DFT results

We ran B3LYP-D3(BJ) on SiHMe2(OiPr), 210 °C and found that its oxide-surface transition-state energy is 0.81 eV and its ΔE<sub>rxn</sub> on oxide is -0.26 eV.
We ran GW (G₀W₀@r²SCAN) on BaSc<sub>2</sub>Se<sub>4</sub> (Pnma) (start: r²SCAN) and found that its calculated bandgap is 2.28 eV.
When RbBaH<sub>3</sub> (P4/nmm) is calculated with r²SCAN, the ΔE<sub>f</sub> is -0.45 eV atom⁻¹.
When Mg<sub>3</sub>Pt<sub>3</sub>Bi<sub>2</sub>Sb (P3m1) is calculated with r²SCAN, the density is 10.07 g cm⁻³, the decomposition energy ΔE<sub>d</sub> (compound minus competing phases) is 8 meV per atom, the cohesive energy per atom is 3.91 eV atom⁻¹ and the DOS(E<sub>F</sub>) is 0.37 per eV per atom.
When ScAlCO (P6<sub>3</sub>mc) is calculated with HSE06, the calculated E<sub>g</sub> (direct) is 3.46 eV.
When hexagonal antiperovskite Ba<sub>3</sub>BiN is calculated with r²SCAN+rVV10, the volume is 33.5 Å³ per atom.
We ran PBE on LiBa2Si3 (P6/mmm) and found that its ΔE<sub>f</sub> is -0.42 eV atom⁻¹.
We ran HSE06+D3 on chalcopyrite AGS (I-42d) and found that its calculated E<sub>g</sub> (direct) is 2.36 eV, its density is 4.81 g cm⁻³ and its decomposition energy ΔE<sub>d</sub> (compound minus competing phases) is -72 meV per atom. As measured, AgGaS2 (I-42d) has a band gap of 2.7 eV (300 K, thermal gap) and a density of 4.69 g/cm³ (single crystal, 298 K, X-ray diffraction).
We ran r²SCAN on GaTeCl (Pnnm) and found that its volume is 30.0 Å³ per atom. When it is measured, the volume is 28.80 Å³/atom (diffraction).
When AlWReO8 (P21/m) is calculated with r²SCAN, the total magnetic moment per atom is 0.00 Bohr magnetons per atom.
When BaNiGe(100) (Pnma) (without spin polarization) is calculated with r²SCAN, the surface energy γ is 0.76 J m-2.
When the (311) surface of cadmium(II) selenide (CdSe) (Fm-3m) is calculated with PBE (remark: perhaps lowered by a distortion), the surface energy γ is 0.14 J m-2.
We ran r²SCAN on chalcopyrite cadmium silicon diarsenide (I-42d) and found that its volume is 23.9 Å³ per atom.
When Na2CoIrS4 (P-3m1) is calculated with r²SCAN+rVV10, the volume is 16.9 Å³ per atom.
We ran optB86b-vdW on KInO2 (R-3m) and found that its density is 5.29 g cm⁻³ and its decomposition energy ΔE<sub>d</sub> (compound minus competing phases) is -124 meV per atom.
We ran r²SCAN+rVV10 on Nb<sub>2</sub>O<sub>3</sub>Br<sub>4</sub> (C2) and found that its density is 4.26 g cm⁻³, its decomposition energy ΔE<sub>d</sub> (compound minus competing phases) is 21 meV per atom and its cohesive energy per atom is 5.02 eV atom⁻¹.